Simulation summary

With r²SCAN, we obtain for orthorhombic AuCe4N4Br3 in #38 a G-modulus of 28 GPa and a Young modulus of 70 GPa.

Calculations on Zr2Ga in I4/mcm with r²SCAN yield a cell volume per atom of 20.3 Å³ per atom. Experiment gives Zr2Ga (I4/mcm) a volume of 20.39 Å³/atom (diffraction).

With r2SCAN+rVV10, we obtain for Na3W2Br9 in Cm a largest atomic magnetic moment of 1.34 Bohr magnetons, a saturation magnetisation μ_0M_s of 0.00 T and a FM stabilisation energy against the most favourable competing order of -129 meV per magnetic atom.

Calculations on rhombohedral Bi2Ge3Te6 in #166 (compare: mixture) with RPBE against the same mixture yield a RPBE energy relative to the mixture of competing phases of 53 meV per atom.

With GGA-PBE, we obtain for BaSbCl in Pnma an E_f of -1.61 eV/atom.

Calculations on monoclinic TaNCl in #11 with r2SCAN+rVV10 yield a calculated bandgap of 0.00 eV.

Calculations on tetragonal Y2LuO3Cl3 in #129 with r2SCAN+D4 yield an E_f of -3.45 eV/atom.

Calculations on cubic perovskite calcium manganate with r2SCAN linear response, Monte Carlo yield a Néel temperature from linear-response theory of 199 K. As measured, CaMnO3 (Pnma) has a Néel temperature of 117 K (G-type antiferromagnetic).